Computed values

When Cd$_{3}$MgS$_{2}$Te$_{2}$ [P3m1] is calculated with PBEsol (remark: doubtful: it includes the strain energy of another functional's geometry), the ΔE$_{f}$ is -0.64 eV atom⁻¹. When 1T-SnSe$_{2}$ is calculated with HSE06, the calculated bandgap is 1.01 eV. Experimentally, it has a band gap of 1.31 eV (indirect absorption edge at 5-300 K). When NbTaS$_{2}$Te$_{2}$ [P$\bar{6}$m2] is calculated with rev-vdW-DF2, the density of states within about 0.2 eV of the Fermi energy is 1.069 states/eV per atom. We ran PBEsol on cubic MnKF$_{3}$ ((001) in-plane biaxial strain of -2%) and found that its net magnetization is 0.00 Bohr magnetons per atom. We ran PBEsol on MgCo6Si4Ge2 [P3m1] (+2% biaxial strain in the (0001) plane, other dimensions held) and found that its density of states within about 0.4 eV of the Fermi energy is 0.524 states/eV per atom, its energy difference ΔE with respect to the unstrained lattice is 12.66 meV atom⁻¹ and its mean biaxial stress (tension positive) is 8.164 GPa. We ran PBEsol on MoWO$_{6}$ [P4cc] (+2% biaxial strain parallel to (110), zero out-of-plane strain) (remark: doubtful) and found that its harmonic mean of the directional hole effective masses is 3.154 m_0. When FeW [Cmmm] ((001) in-plane biaxial strain of -2.4%) is calculated with MACE-MPA-0 (machine-learned potential), the V/N is 13.3 Å^3/atom. When InAuSe [P4/mmm] is calculated with SevenNet-l3i5 (machine-learned potential), the ΔE$_{f}$ is 0.09 eV atom⁻¹.